DFT results

At the DFT (r2SCAN) level, RhW2Zn [P4/nmm, no. 129] shows a cell volume per atom of 14.8 Å3/atom.
According to r2SCAN+U, CuCrO3 [Im-3] (remark: the magnetic order is undecided) has a magnetic moment per atom of 0.00 μ_B/atom.
At the DFT (r2SCAN) level, dimolybdenum nitride (Mo2N) [Pmmn, no. 59] shows a calculated band gap Eg of 0.00 eV. As measured, Mo2N (phase not stated) has a band gap of 0 eV (a metal, no gap).
At the a test of r2SCAN+U's magnetic order (no splitting calculated) level, O5SrV2 [Cccm, no. 66] (remark: not an altermagnet) shows an average altermagnetic spin splitting (HSE06) of 0.000 eV.
At the DFT (r2SCAN) level, Mn3Pd [Pm-3n] shows a magnetic moment per atom of 0.00 μ_B/atom.
According to DFT (r2SCAN), Cu7Hf2 [P3m1, no. 156] (spin-paired calculation) has a formation energy per atom of -0.12 eV/atom.
At the DFT (r2SCAN) level, ordered Ta0.25Nb0.75BeB [P42cm, no. 101] shows a bulk modulus of 240 GPa.
At the r2SCAN+rVV10 level, Bi4CaHg2Mg3 [P2/m, no. 10] shows a magnetic moment per atom of 0.00 μ_B/atom.
At the DFT (r2SCAN) level, SrTiO [P4/nmm] shows a magnetic moment per atom of 0.00 μ_B/atom.
At the r2SCAN+rVV10 level, cubic perovskite RbPbCl3 [Pm-3m] shows a cell volume per atom of 35.4 Å3/atom.
At the DFT (r2SCAN) level, AgAuIn2Te4 [P-42m, no. 111] shows a magnetic moment per atom of 0.00 μ_B/atom.
At the r2SCAN+rVV10 level, the Ag2Bi2CaMg(201) surface [P21/m, no. 11] shows a surface energy σ of 0.70 J/m^2.
According to DFT (r2SCAN), Ca3O5Ti [Pnma, no. 62] has a mass per unit volume of 3.09 g/cm³, an energy relative to competing phases of 36 meV/atom and a cohesive energy Ec of 6.11 eV/atom.
At the r2SCAN+rVV10 level, WO3 [R3c] shows a formation energy per atom of -2.32 eV/atom. Experimentally, WO3 (P21/c) has a formation enthalpy of -842.9 kJ/mol, or -2.184 eV/atom.
According to DFT (r2SCAN), La2MnIrN4 [P4/mmm] has a cell volume per atom of 13.8 Å3/atom.
According to DFT (r2SCAN), CaTiVCoCu [R-3m] (remark: the magnetic order is undecided) has a max. atomic moment of 1.41 μB, a magnetic polarization J of 0.00 T and a magnitude of the spin polarisation of the Fermi-level density of states of 0.00 %.
At the r2SCAN+rVV10 level, As3K3Mn2STi [Cm, no. 8] shows a cell volume per atom of 27.9 Å3/atom.
At the r2SCAN+rVV10 level, CrMnTe2 [P2/c, no. 13] shows a formation energy per atom of -0.41 eV/atom.
According to r2SCAN+rVV10, the GeHgSe(001) surface [P21/m, no. 11] has a surface energy σ of 0.33 J/m^2.
According to DFT (r2SCAN), AlCr2TiN4 [R-3m] has a mass per unit volume of 5.45 g/cm³, an energy relative to competing phases of 84 meV/atom, a cohesive energy Ec of 5.54 eV/atom and a DOS at EF of 0.09 per eV per atom.
According to r2SCAN+U+rVV10, BO4PbSc [Pnma, no. 62] has a formation energy per atom of -2.76 eV/atom.
At the DFT (r2SCAN) level, CoMnS2 [P3m1] shows a magnetic moment per atom of 0.00 μ_B/atom.
According to r2SCAN+rVV10, Bi3Ni3Ti2 [Cmcm, no. 63] has a mass per unit volume of 9.01 g/cm³, an energy relative to competing phases of 137 meV/atom, a cohesive energy Ec of 4.20 eV/atom and a DOS at EF of 0.47 per eV per atom.
According to DFT (r2SCAN), the (11-1) surface of CaSiO3 [C2/c] (remark: perhaps lowered by a distortion) has a surface energy σ of 0.76 J/m^2.